Computed values

Q: What does HISS+SOC give for MgHgBeS₃ [Imm2]?
A: The calculated smallest direct gap is 3.017 eV.

Task: estimate the HSE06 hybrid DFT result for GaAl3SbAs3 [R3m] (-1.2% uniaxial strain along [1-100]).
Answer: calculated smallest direct gap 1.329 eV, energy relative to the unstrained cell 1.214 meV/atom and uniaxial stress, positive in tension -1.325 GPa

Task: estimate the HSE06 hybrid DFT result for Mg₂HgSTe₂ [Imm2].
Answer: calculated smallest direct gap 1.759 eV

Q: What does DD-PBE0 give for alpha-lead(II) oxide [P4/nmm] ([001] axis strained uniaxially by +3%)?
A: The calculated smallest direct gap is 3.174 eV.
In experiments on unstrained PbO (P4/nmm), the smallest direct gap is 2.84 eV (300 K, optical absorption).

Q: What does evGW@r2SCAN give for BaPtSeO6 [P312]?
A: The calculated smallest direct gap is 4.846 eV.

Task: estimate the DD-r2SCANH result for SrCa2PbTeSe3 [Pm].
Answer: calculated smallest direct gap 3.377 eV

Q: What does HSE06 hybrid DFT give for stannite copper cadmium germanium selenide (-3.6% biaxial (001) strain at constant perpendicular cell length)?
A: The calculated smallest direct gap is 1.187 eV, the energy relative to the unstrained cell is 28.92 meV/atom and the mean in-plane stress, positive in tension is -5.791 GPa.
Measurements on unstrained Cu2CdGeSe4 (α, stannite type, I-42m) find a band gap of 1.2 eV.

Task: estimate the HSE06 hybrid DFT result for Ca2Zn3Se5 [R3m].
Answer: calculated smallest direct gap 2.388 eV

Task: estimate the r2SCAN meta-GGA result for BaZnTe2O7 [Ama2] (-1% biaxial strain in the (001) plane).
Answer: calculated smallest direct gap 2.509 eV

Q: What does r2SCAN50 give for AcGaF₆ [R3̄m] (under 4 GPa pressure)?
A: The calculated smallest direct gap is 13.01 eV.

Q: What does r2SCANh give for Mg₂Pb₂SnS₅ [R3m] (under 4 GPa pressure)?
A: The calculated smallest direct gap is 1.350 eV.

Q: What does HSE06 hybrid DFT give for AuZrAsO₅ [C2/c]?
A: The calculated smallest direct gap is 3.607 eV.